Computed values

We ran GGA-PBEsol on Cd3ZnSTe3 [Amm2, orthorhombic] (remark: doubtful: the gap is so narrow that the bands may be crossed or inverted) and found that its theoretical band gap is 0.03 eV. When the (110) face of In2SnBr2I2 [C2/m, monoclinic] (thickness t = 12.4 Å) is calculated with GGA-PBEsol, the theoretical band gap is 1.41 eV. We ran HISS on the (11-20) surface of IrRhZn4Si2 [P-6m2] (6.0 Å film) and found that its theoretical band gap is 0.00 eV. When a sheet of PtSSe [R-3m] (4 layers) is calculated with rVV10, the theoretical band gap is 0.28 eV. We ran HSE06+D3(BJ) on ZrIBr [Cm] and found that its theoretical band gap is 0.77 eV. We ran LDA on the (010) face of SrH2PbO2Br2 [Cm, monoclinic] (thickness t = 10.1 Å) and found that its theoretical band gap is 3.06 eV. When the (110) face of Co2Pt [I4/mmm, tetragonal] (thickness t = 5.6 Å) is calculated with GGA-PBEsol, the theoretical band gap is 0.00 eV. We ran HSE on the (110) face of Nb2MoZn [P4/mmm, tetragonal] (thickness t = 6.9 Å) and found that its theoretical band gap is 0.00 eV. We ran HISS on the (11-20) face of CaPtP [P-6m2, hexagonal] (thickness t = 10.0 Å) and found that its theoretical band gap is 0.00 eV. When Pd6TeS5 [R32, rhombohedral] is calculated with LDA, the theoretical band gap is 0.00 eV. When a (10-10) film of ZrTiMn4 (about 12 Å thick, with Co for the outermost Mn) is calculated with r²SCAN (remark: doubtful), the theoretical band gap is 0.00 eV. We ran revTPSS on the (11-20) face of CsTlO2 [R-3m, rhombohedral] (thickness t = 3.5 Å) and found that its theoretical band gap is 1.94 eV. We ran GGA-PBEsol on a (100) film of BaSr8Ca4 (about 7 Å thick (on the ordered crystal's own axes), with Eu for the outermost Ca) and found that its theoretical band gap is 0.00 eV. We ran LAK on the (110) face of zinc-blende BeO (thickness t = 8.1 Å) and found that its theoretical band gap is 6.45 eV. When bulk BeO (wurtzite, P63mc) is measured, the band gap is 10.6 eV. We ran GGA-PBEsol on V4AuSiC2 [P-6m2, hexagonal] and found that its theoretical band gap is 0.00 eV. When Hf4Fe [I4/m, tetragonal] is calculated with HSE, the theoretical band gap is 0.00 eV. We ran r2SCAN+D4 on the (100) face of β-BiF3 (thickness t = 6.5 Å) and found that its theoretical band gap is 5.33 eV. When PbS [P63/mmc, hexagonal] is calculated with HSE, the theoretical band gap is 0.33 eV. When PbS (phase not stated) is measured, the band gap is 0.41 eV (direct, bulk). When the (10-10) face of Hf3Ti3Ge2Si [P-62m, hexagonal] (thickness t = 18.1 Å) is calculated with HSE, the theoretical band gap is 0.00 eV. When Nb6WPd [I4/mmm, tetragonal] is calculated with HSE12, the theoretical band gap is 0.00 eV. When the (110) face of GaGe2Bi [I-42d, tetragonal] (thickness t = 8.5 Å) is calculated with r2SCAN+SOC, the theoretical band gap is 0.00 eV. We ran HSE on the (010) face of LaBiO2Se [P21/m, monoclinic] (thickness t = 6.1 Å) and found that its theoretical band gap is 2.95 eV. When the (010) surface of Si [C2/m] (7.7 Å film, hydrogen-capped) is calculated with r2SCAN+rVV10, the theoretical band gap is 2.46 eV. Measurements on bulk Si (diamond structure, Fd-3m) find a band gap of 1.12 eV. We ran r²SCAN on the (100) face of Rh3In [I4/mmm, tetragonal] (thickness t = 7.9 Å) and found that its theoretical band gap is 0.00 eV. When the (110) face of AgCuAu2Sn2 [Cmme, orthorhombic] (thickness t = 8.0 Å) is calculated with HISS, the theoretical band gap is 0.00 eV. We ran HSE on the (11-20) surface of AuPd2InSn2 [P-3m1] (4.6 Å film) and found that its theoretical band gap is 0.00 eV. We ran LDA on Sr2Zn2GeSn [P-6m2, hexagonal] and found that its theoretical band gap is 0.00 eV. We ran HSE12 on the (100) face of Cr8N [P42/mnm, tetragonal] (thickness t = 4.1 Å) and found that its theoretical band gap is 0.00 eV. When Pd5Pt7Al4 [Amm2, orthorhombic] is calculated with WC, the theoretical band gap is 0.00 eV. When the (110) surface of TiPt2Al [P4/mmm] (4.0 Å film) is calculated with HISS+SOC, the theoretical band gap is 0.00 eV. When the (11-20) face of SrNiCuSi [R3m, rhombohedral] (thickness t = 4.0 Å) is calculated with GGA-PBEsol, the theoretical band gap is 0.00 eV. We ran LDA on Ag2HgBr4 [I-4] and found that its theoretical band gap is 0.84 eV.